{"formula": "tetragonal Ruddlesden-Popper Sr₃Hf₂O₇", "case": "external pressure of 1.5 GPa", "xc": "DFT (r2SCAN)", "computed lowest direct bandgap [eV]": 4.486}
{"formula": "Zn₄InScO₇", "sg": "P6₃/mmc, No. 194", "case": "+2% equibiaxial strain in (0001)", "xc": "DFT-PBE", "strain energy per atom [meV per atom]": 7.933, "mean in-plane normal stress in the tension-positive convention [GPa]": 5.064}
{"formula": "ScY2AlN4", "sg": "P4mm", "xc": "MACE-MPA-0 (machine-learned potential)", "E_form [eV atom⁻¹]": -1.46}
{"formula": "Si3CGe2", "sg": "P3m1", "case": "at 4 GPa", "xc": "GFN1-xTB (tight binding)", "density of states N(E) averaged over approximately EF ± 0.2 eV [states/eV per atom]": 0.103}
{"formula": "lithium thiogallate", "sg": "R3m, No. 160", "experiment": "LiGaS2 (orthorhombic Pna21): band gap 4.15 eV (single crystal, optical absorption)", "xc": "HSE06@PBE", "computed lowest direct bandgap [eV]": 1.709}
{"formula": "InCu₇O₄", "sg": "C2/m, No. 12", "case": "+0.75% equibiaxial strain in (001)", "xc": "DFT-PBE", "strain energy per atom [meV per atom]": 0.052, "mean in-plane normal stress in the tension-positive convention [GPa]": 0.273}
{"formula": "LiCaCuAl", "sg": "F-43m", "xc": "SevenNet-l3i5 (machine-learned potential)", "shear modulus (VRH average) [GPa]": 16.98, "Hill-averaged Young's modulus [GPa]": 45.63, "C11 [GPa]": 61.69, "C12 [GPa]": 42.22, "C44 [GPa]": 24.63, "Poisson's ratio (Voigt–Reuss–Hill average)": 0.344}
{"formula": "MoNbAg2Al4", "sg": "Pmm2", "case": "-1.6% biaxial strain in the (100) plane", "xc": "DFT-PBEsol", "longest Ag bond length in the first coordination shell [Å]": 2.905, "out-of-plane strain ε⊥ for the (100) orientation [%]": 2.002}
{"formula": "sodium yttrium bromide", "sg": "Fm3̄m, No. 225", "case": "external pressure of 2 GPa", "xc": "PBE0@PBE", "computed lowest direct bandgap [eV]": 4.953}
{"formula": "InGaAlSb₃", "sg": "Imm2, No. 44", "case": "+2% equibiaxial strain in (100)", "xc": "PET-OMat-S (machine-learned potential)", "lowest optical phonon frequency at Γ (imaginary shown as negative) [cm-1]": 44.07}
{"formula": "In2AlN3", "sg": "Imm2", "xc": "DFT-PBEsol", "computed E_gap [eV]": 0.54}
{"formula": "zinc tin nitride", "sg": "P3m1, No. 156", "xc": "DFT-PBEsol", "E_form [eV atom⁻¹]": 0.04}
{"formula": "monoclinic InGaO₃", "sg": "C2/m, No. 12", "experiment": "InGaO3 (P63/mmc): volume 11.42 Å³/atom (diffraction)", "xc": "SevenNet-0 (machine-learned potential)", "volume [Å^3/atom]": 12.8}
{"formula": "cobalt aluminide", "sg": "Pm3̄m, No. 221", "case": "lattice parameters set to RuAl values", "xc": "LAK", "remark": "doubtful", "magnetization M [Bohr magnetons per atom]": 0.36}
{"formula": "PbSi₃C₂Ge₂", "sg": "P3m1, No. 156", "xc": "rVV10", "volume [Å^3/atom]": 17.2}
{"formula": "rock-salt niobium monocarbide", "sg": "Fm3̄m, No. 225", "experiment": "zone-centre TO phonon 17 THz (zone-centre optical mode, TO and LO not distinguished)", "xc": "DFT-PBE", "remark": "without LO-TO splitting", "top zone-centre optical mode [cm-1]": 511}
{"formula": "GaB3N3P", "sg": "Pmm2", "xc": "vdW-DF-cx", "electron effective mass m* [m0]": 0.54}
{"formula": "GeMoTe₃", "case": "2D sheet", "xc": "DFT (r2SCAN)", "maximum site-projected spin moment [μB]": 2.574}
{"formula": "Fe2Ni2N", "sg": "P4/mmm", "case": "-2.4% biaxial strain in the (001) plane", "xc": "DFT-PBEsol", "magnetization M [Bohr magnetons per atom]": 1.25}
{"formula": "RbLiBi₂O₆", "sg": "R3, No. 146", "xc": "MACE-MPA-0 (machine-learned potential)", "remark": "without LO-TO splitting", "top zone-centre optical mode [cm-1]": 608}
{"formula": "GaAlO₃", "sg": "R32, No. 155", "xc": "DFT-PBEsol", "E_form [eV atom⁻¹]": -2.51}
{"formula": "rutile titanium dioxide", "sg": "P4₂/mnm, No. 136", "case": "-2.4% equibiaxial strain in (100)", "xc": "Buckingham (force field)", "strain energy per atom [meV per atom]": 11.70, "mean in-plane normal stress in the tension-positive convention [GPa]": -7.819}
{"formula": "YSiGeNbSe8", "sg": "I-4m2", "xc": "RPBE", "remark": "doubtful: so small a gap may close between the k-points", "computed E_gap [eV]": 0.07}
{"formula": "TaNbAl₆", "sg": "C2/m, No. 12", "xc": "DFT-PBEsol", "shortest Al–neighbor distance in the first coordination shell [Å]": 2.701, "longest Al bond length in the first coordination shell [Å]": 2.869}
{"formula": "GeHfO₄", "sg": "P321, No. 150", "xc": "rev-vdW-DF2", "remark": "doubtful: it includes the strain energy of another functional's geometry", "E_form [eV atom⁻¹]": -2.45}
{"formula": "strontium manganite", "sg": "C222₁, No. 20", "case": "+3% equibiaxial strain in (001)", "xc": "SevenNet-l3i5+D3(BJ) (machine-learned potential)", "remark": "not the ground state", "strain energy per atom [meV per atom]": 15.06, "mean in-plane normal stress in the tension-positive convention [GPa]": 6.324}
{"formula": "fluorite-type SnO2", "sg": "Fm-3m", "case": "on the lattice of ZrO2", "experiment": "SnO2 (P42/mnm): band gap 3.5 eV (n-type electrode)", "xc": "DFT (r2SCAN)", "computed lowest direct bandgap [eV]": 2.020}
{"formula": "RuWO5", "sg": "Amm2", "xc": "vdW-DF-cx", "remark": "doubtful: it includes the strain energy of another functional's geometry", "E_form [eV atom⁻¹]": -1.62}
{"formula": "L10 PtZn", "case": "-3.6% equibiaxial strain in (001), other strain components zero", "xc": "MACE-MPA-0 (machine-learned potential)", "lowest optical phonon frequency at Γ (imaginary shown as negative) [cm-1]": 165.6}
{"formula": "NiMo", "sg": "P6̄m2, No. 187", "xc": "WC", "remark": "without LO-TO splitting", "top zone-centre optical mode [cm-1]": 268}
{"formula": "zirconium diselenide", "sg": "I4̄2d, No. 122", "experiment": "ZrSe2 (P-3m1): smallest direct gap 1.61 eV", "xc": "HSE06@PBE", "computed lowest direct bandgap [eV]": 3.030}
{"formula": "Nb2WMo", "sg": "Cmm2", "xc": "DFT-PBE", "density of states N(E) averaged over approximately EF ± 0.2 eV [states/eV per atom]": 0.659, "average electron speed at the Fermi level [10⁵ m/s]": 6.082}